DFT results

orthorhombic PdCu5 intermetallic [Amm2]; r2SCAN; unscreened plasma energy of the conduction electrons 7.01 eV; minimum unscreened plasma energy over polarizations 6.76 eV; plasmonic figure of merit −ε′/ε″ at 633 nm 0.78; percentage of solar radiation absorbed by an opaque slab 27 %; daylight transmission at 10 nm thickness 30 %; energy width ΔE of the hyperbolic window 0.00 eV
pyrochlore bismuth iridate; HSE06; theoretical band gap with SOC 0.00 eV; vs measured: band gap 0 eV (a metal, no gap)
monoclinic AsBa4ISe2 [P2/m]; r2SCAN+rVV10 shifted to the HSE06 gap; zero-frequency electronic refractive index 2.43; high-frequency dielectric constant 5.88; RI at 589 nm 2.56; birefringence in the long-wavelength limit 0.085; birefringence at 589 nm 0.204; direct-transition absorption onset at α = 1 × 10⁴ cm⁻¹ 1.20 eV
rammelsbergite (nickel diarsenide) [Pnnm]; r2SCAN; interband contribution to ε2 at 3 eV 23; interband contribution to ε2 at 5 eV 8.0
cubic NaEuPd4 intermetallic [F-43m]; r2SCAN; Drude plasma energy ħΩ_p 3.19 eV; root mean square (RMS) electron velocity on the Fermi surface 2.59 ×10⁵ m/s; ρλ 18.0 ×10⁻¹⁶ Ω m²; current spin polarisation P -21 %
blödite-type Na2Ni(SO4)2·4H2O; r2SCAN+U; unsigned quadrupole coupling constant (QCC) of Ni 9.23 MHz; maximum nickel nuclear quadrupole resonance (NQR) frequency 4.82 MHz; sulfur electric field gradient (Vzz) -1.01 ×10²¹ V/m²; η of the EFG at S 0.40; unsigned quadrupole coupling constant (QCC) of S 1.69 MHz; maximum sulfur nuclear quadrupole resonance (NQR) frequency 0.865 MHz
monoclinic RbTl3In2Br6 (rubidium thallium indium bromide) [C2/m]; r2SCAN+rVV10; m*_DOS (electrons) 0.56 mₑ; effective density of states at the conduction band edge at 300 K 1.1e+19 per cm³; energy difference between the first and second conduction bands 0.68 eV; mh* 0.63 mₑ; valence-band density-of-states effective mass 1.1 mₑ; effective valence band density of states (300 K) 3e+19 per cm³
cubic Ta6RhPt intermetallic [Pm-3]; r2SCAN; modulus of elasticity in shear 114 GPa; Young's modulus 296 GPa; Poisson's ratio ν 0.29; density ρ 16.8 g/cm³; bulk modulus of elasticity 240 GPa; A^U 0.54